First-principles data

crystal	space group	system	functional	result	measured
CsHf12B16Sb8	#164	-	r2SCAN+rVV10	ΔEf -0.8 eV/atom	-
Ba9As2Se6	#63	-	r2SCANh	computed band gap Eg 1.7 eV	-
La3Ta2N6	#139	-	r2SCAN	mean atomic volume 15 Å^3/atom	volume = 15.38 Å³/atom (293 K, diffraction)
SrCa2SnTe4	I4/mmm	(001) surface	r2SCAN	surface energy σ 0.3 J m⁻²	-
Ga2HfSe4	#160	-	r2SCAN	ΔEf -1.1 eV/atom	-
Mg34SiTe36	#115	-	r2SCAN+rVV10	bulk modulus B0 36 GPa	-
Bi2In4S9	#11	-	G₀W₀@r2SCAN (with r2SCAN's spin-orbit coupling added)	computed direct bandgap Eg,dir (G0W0 with SOC) 2.34 eV; computed energy of the minimum direct gap above Eg in G₀W₀ with SO coupling 0.05 eV	-
Y5ZrN6(11-22) surface	#194	-	r2SCAN	work function φ 2.9 eV	-
MgP2	Pna21	-	derived from HSE06, and from the study of doping limits (r2SCAN, against HSE06's band edges)	separation of the n-type and p-type Fermi-level pinning energies 2.40 eV	-
Mn10Si9BN20	I-4	-	r2SCAN	mass density 4.41 g/cm3; E_hull (compound itself excluded from the hull) 52 meV/atom; cohesion energy 5.39 eV/atom; N(EF) 0.23 per eV per atom	-
CrNbO4	I41md	-	r2SCAN+U	shear modulus 107 GPa; Young's modulus 277 GPa	CrNbO4 (alloy, P42/mnm): shear modulus = 100 GPa, Young's modulus = 253 GPa
Al5Si	#65	-	r2SCAN	net spin moment 0.0 μB per atom	-